DFT results

VCrGaC (P63mc) was studied in GGA-PBEsol, where its volume per atom equals 11.2 Å³ per atom. Within r2SCAN+rVV10, Li2GeI4 (I4/mmm) is found to have a volume per atom of 35.3 Å³ per atom. Within rVV10, ordered GaSe0.75S0.25 (P1) (Cm atomic arrangement with 39% mixed pairs) is found to have a volume per atom of 24.8 Å³ per atom. AgBC4PN3 (R3m) (uniaxial strain ∥ [11-20]: +2.4%) was studied in PET-OMat-S (machine-learned potential), where its volume per atom equals 20.9 Å³ per atom. K2AlF6 (P-3m1) (at 15 GPa) was studied in r²SCAN, where its volume per atom equals 10.9 Å³ per atom. PuBi (plutonium monobismuthide) (Fm-3m) was studied in HSE, where its volume per atom equals 34.1 Å³ per atom. Within HISS, ZrPdSi (Pnma) (+1.5% (001) biaxial strain) is found to have a volume per atom of 16.6 Å³ per atom. Within BEEF-vdW, CaC4O4 (calcium squarate) (I41/amd) is found to have a volume per atom of 14.1 Å³ per atom. Within LDA, In2NP (Cm) is found to have a volume per atom of 19.8 Å³ per atom. Fe5Ga (C2/m) (FM spin arrangement) was studied in LDA, where its volume per atom equals 10.8 Å³ per atom. N (nitrogen) (Cmcm) (at a pressure of 1.5 GPa) was studied in rev-vdW-DF2, where its volume per atom equals 16.7 Å³ per atom. Experimentally, RhFe (Pm-3m) has a volume of 13.41 Å³/atom (diffraction). B2 RhFe was studied in SevenNet-l3i5 (machine-learned potential), where its volume per atom equals 13.7 Å³ per atom. Within GGA-PBEsol, In3BAs4 (Imm2) is found to have a volume per atom of 25.0 Å³ per atom. Within r2SCAN+rVV10, Ni2Cu7Sn3 (Imm2) is found to have a volume per atom of 13.4 Å³ per atom. In2Sn7 (P-31m) was studied in r²SCAN, where its volume per atom equals 27.3 Å³ per atom. SrAuSi2 (Cmcm) was studied in r²SCAN, where its volume per atom equals 21.1 Å³ per atom. Within LDA, UFeS3 (Cmcm) (uniaxial strain ∥ [001]: +0.8%) is found to have a volume per atom of 15.5 Å³ per atom. AgAuAl (Cmcm) was studied in GGA-PBEsol, where its volume per atom equals 16.0 Å³ per atom. Within HSE, ordered Ga0.75Al0.25As0.75Sb0.25 (R3m) (-2.4% (0001) biaxial strain) is found to have a volume per atom of 23.5 Å³ per atom. ordered Rh5Si0.5Ge2.5 (Pm) was studied in r²SCAN, where its volume per atom equals 14.1 Å³ per atom. Within OFR2, CoPt2Pd (P4/mmm) is found to have a volume per atom of 13.9 Å³ per atom. SrNiO3 (strontium nickelate) (P63mc) was studied in r²SCAN, where its volume per atom equals 12.0 Å³ per atom. Si5Ge6C (P3m1) (uniaxial strain ∥ [0001]: -0.75%) was studied in GFN1-xTB (tight binding), where its volume per atom equals 21.4 Å³ per atom. Cd5Al2 (I4/mmm) (at a pressure of 2.5 GPa) was studied in r²SCAN, where its volume per atom equals 20.4 Å³ per atom. Within r2SCAN+D3(BJ), C2N4O4Te3 (C2/c) (uniaxial strain ∥ [100]: +1%) is found to have a volume per atom of 17.6 Å³ per atom. SrNiPdSi (P-6m2) was studied in GGA-PBEsol, where its volume per atom equals 19.4 Å³ per atom. Within LDA, VMo8 (I4/mmm) is found to have a volume per atom of 14.8 Å³ per atom. Ta2MoSi5C8 (R3m) was studied in PET-OMAD-S (machine-learned potential), where its volume per atom equals 11.6 Å³ per atom. C3H3BrN2S3 (P21/m) was studied in r2SCAN+rVV10, where its volume per atom equals 16.0 Å³ per atom. Within PET-OMat-S (machine-learned potential), Cr3WTi2C6 (C2/m) (uniaxial strain ∥ [010]: -4.5%) is found to have a volume per atom of 9.2 Å³ per atom. Zr2W2N3 (C2/m) (uniaxial strain ∥ [100]: -0.8%) was studied in GGA-PBEsol, where its volume per atom equals 12.1 Å³ per atom. RuCo2NiAl2 (P3m1) (at 7.5 GPa) was studied in r²SCAN, where its volume per atom equals 11.4 Å³ per atom.